Formula; Space group; System; Theory; Result; experiment
LiCd2; Cmcm; -; DFT-r2SCAN; "mass density 6.68 g/cm³; E_hull (compound itself excluded from the hull) -8 meV per atom; electronic DOS g(EF) 0.31 per eV per atom"; -
AuInY; F-43m, cubic; -; DFT-r2SCAN; formation energy -0.78 eV atom⁻¹; -
BiAlBr6; P-1; -; DFT-PBE; formation energy -0.93 eV atom⁻¹; -
RbNbO3; P4/mbm; -; r2SCAN+rVV10; "modulus of elasticity in shear 63 GPa; Young's modulus E 159 GPa"; -
Ag2SiP2; I-42d; -; DFT-r2SCAN; "−ΔE_rxn for O2 uptake 8.63 eV per molecule; first-step O2 uptake by mass 10.5 %"; -
AsF5K3Mo; C2/m, monoclinic; -; r2SCAN+U; theoretical min. direct gap 0.90 eV; -
AgLa3S7Si; P6_3, hexagonal; -; DFT-HSE06; total magnetic moment per atom 0.00 μ_B/atom; -
Mn4O5Zn; I-4, tetragonal; -; PBE+U; formation energy -1.94 eV atom⁻¹; -
cubic BaFeO3; Pm-3m; -; DFT-r2SCAN; "site magnetic moment (max.) 3.30 μ_B; saturation magnetic polarisation Js 0.76 T; magnitude of the spin polarisation P at the Fermi energy 98 %; energy change from FM to the most stable non-FM ordering 17 meV per magnetic atom"; saturation moment per atom = 0.7 μB (cubic perovskite, powder, in a saturating field, magnetisation)
BiTe2; C2/m; -; r2SCAN+rVV10; theoretical bandgap 0.00 eV; -
CaNiF6; R-3; -; r2SCAN+U; "mass density 3.46 g/cm³; E_hull (compound itself excluded from the hull) -63 meV per atom"; -
VF4 (vanadium tetrafluoride); I4_1md, tetragonal; -; r2SCAN+U; "mass density 3.40 g/cm³; E_hull (compound itself excluded from the hull) 17 meV per atom"; VF4 (hexagonal): density = 3150 kg/m³
SbNS2F6; C2/m; -; r2SCAN+D4; formation energy -1.63 eV atom⁻¹; -
ordered Ga0.5Al0.5Te0.75Se0.25; P3m1, trigonal; -; r2SCAN+rVV10; cell volume per atom 29.2 Å³ per atom; -
Y2FeGe6; Amm2; double counting: fixed, kelvin: 600; PBEsol+DMFT at 600 K with a fixed double counting, paramagnetic; "DMFT spectral gap in the paramagnetic state 0.0 eV; mass renormalisation factor within DMFT 1.9; Sommerfeld coefficient γ per formula unit from DMFT 34.4 mJ/(mol K²); largest long-time local moment (z component, paramagnetic DMFT) 1.1 μ_B; largest DMFT instantaneous local moment m_inst along the spin quantisation axis 1.90 μ_B"; -
NiSiF6 (nickel fluosilicate); R-3, rhombohedral; -; DFT-PBE; "site magnetic moment (max.) 1.70 μ_B; saturation magnetic polarisation Js 0.00 T; energy change from FM to the most stable non-FM ordering -1 meV per magnetic atom"; -
LaZnSn; P-6m2; compare: structure; LDA against the same structure; relative energy ΔE_LDA with respect to the trial's reported lower-energy structure 32 meV per atom; -
millerite (nickel monosulfide); R3m, rhombohedral; -; DFT-r2SCAN; "mass density 5.43 g/cm³; cohesive energy 4.26 eV atom⁻¹; electronic DOS g(EF) 0.38 per eV per atom"; density = 5.5 g/cm³ (rhombohedral), cohesive energy = 4.12 eV per atom (millerite)
ClNdTe; Pnma, orthorhombic; -; DFT-PBE; "mass density 6.18 g/cm³; E_hull (compound itself excluded from the hull) 13 meV per atom"; -
ZrVF6; Fm-3m; -; DFT-HSE06; "theoretical min. direct gap 3.56 eV; mass density 3.13 g/cm³"; -
YB3O6 (yttrium metaborate); C2, monoclinic; -; DFT-HSE06; total magnetic moment per atom 0.00 μ_B/atom; -
LiTe2Tm; I-42d, tetragonal; -; r2SCAN+rVV10; mass density 5.03 g/cm³; -
Cl8Fe2Rb3; Amm2, orthorhombic; -; r2SCAN+U+rVV10; formation energy -1.65 eV atom⁻¹; -
KC2N3 (potassium dicyanamide); R3, rhombohedral; -; r2SCAN+rVV10; bulk modulus B0 64 GPa; -
Li2ZrCl6 (LZC); P-31m, trigonal; -; the RPA on formation and cohesion (on PBEsol's orbitals); cohesive energy E_coh from ACFDT-RPA 3.69 eV atom⁻¹; -
antiperovskite Ti3InC; Pm-3m; -; DFT-r2SCAN; total magnetic moment per atom 0.00 μ_B/atom; -
FNi2O4P; I4_1/amd, tetragonal; -; r2SCAN+U; "site magnetic moment (max.) 1.73 μ_B; saturation magnetic polarisation Js 0.00 T; energy change from FM to the most stable non-FM ordering -10 meV per magnetic atom"; -
As2Fe2O7; P1, triclinic; -; DFT-r2SCAN; "mass density 3.75 g/cm³; E_hull (compound itself excluded from the hull) 73 meV per atom; cohesive energy 4.57 eV atom⁻¹"; -
BiMnO(AsO4); C2/c; -; r2SCAN+U; "mass density 6.42 g/cm³; E_hull (compound itself excluded from the hull) 53 meV per atom"; -
Pt2ZrGa; P63/mmc; -; DFT-PBE; bulk modulus B0 176 GPa; -
Co3NbSb3V2; Imm2, orthorhombic; -; DFT-PBE; "site magnetic moment (max.) 1.44 μ_B; saturation magnetic polarisation Js 0.23 T; magnitude of the spin polarisation P at the Fermi energy 100 %; energy change from FM to the most stable non-FM ordering 37 meV per magnetic atom"; -
hollandite TiO2; I4/m; -; DFT-r2SCAN; total magnetic moment per atom 0.00 μ_B/atom; -